Simulation summary

Au-Ga compound AuGa in Cmmm | PET-OMat-S (machine-learned potential) | mean atomic volume 19 Å³/atom [experiment: AuGa (Pnma): volume = 17.14 Å³/atom (diffraction)]